compound, space group, observed, functional, result
Ce₃WO₆Cl₃, "P6₃/m, no. 176", -, r2SCAN+U, Ce-site μ_spin magnitude (incl. SOC) 0.93 μ_B; total spin magnetic moment with spin-orbit coupling 2.97 μB per formula unit
CsB₃H₈ (cesium octahydrotriborate), "Cmcm, no. 63", -, r²SCAN, bulk modulus B0 11 GPa
LaNi₃Ir₂, "Cmmm, no. 65", -, r²SCAN, reflectance (λ = 450 nm) 60 %; reflectance (λ = 550 nm) 66 %; reflectance (λ = 633 nm) 66 %; reflectance (λ = 650 nm) 66 %
Mg₃ZrRh₃, "Cmmm, no. 65", -, r²SCAN, real part of the dielectric function at 633 nm -1.4; imaginary permittivity ε″ at 633 nm 17
KLa₂TaO₆, "C2/m, no. 12", -, r2SCAN with spin–orbit coupling, SOC-induced valence-band spin splitting 0.00 meV; α (VB spin splitting) 0.00 eV Å; spin-splitting energy ΔE (CB) 0.00 meV; conduction-band spin-splitting coefficient α 0.00 eV Å
TaAuZn₂, "P4/mmm, no. 123", -, r²SCAN, ε2 at 3 eV excluding the intraband (Drude) term 13; ε2 at 5 eV excluding the intraband (Drude) term 9.1
Ba₂Ge₃, "Cmcm, no. 63", -, r²SCAN, real part of the dielectric function at 633 nm 4.6; imaginary permittivity ε″ at 633 nm 9.9
CrN (chromium nitride), "I4/m, no. 87", CrN (Fm-3m): volume = 8.92 Å³/atom (diffraction), r²SCAN, mean atomic volume 12 Å³/atom
C₄H₆N₄O₄, "P1̄, no. 2", "volume = 9.98 Å³/atom (293 K, diffraction)", r2SCAN+rVV10, mean atomic volume 9 Å³/atom
W₃Mo, "Cmcm, no. 63", -, r²SCAN, D(EF) with spin-orbit interaction 0.39 per eV per atom
ScPdAu, "Cmcm, no. 63", -, r²SCAN, electric field gradient (EFG) Vzz at scandium nuclei 1.98 ×10²¹ V/m²; quadrupole asymmetry parameter for scandium 0.73; magnitude of e²qQ/h at the Sc site 10.5 MHz; highest nuclear quadrupole resonance frequency of scandium 2.13 MHz; electric field gradient (EFG) Vzz at palladium nuclei 6.05 ×10²¹ V/m²; quadrupole asymmetry parameter for palladium 0.63
AcSAt, "R3̄m, no. 166", -, HSE06, theoretical minimum direct band gap 3.96 eV; theoretical Eg^SOC 3.10 eV; theoretical direct band gap with SOC 3.42 eV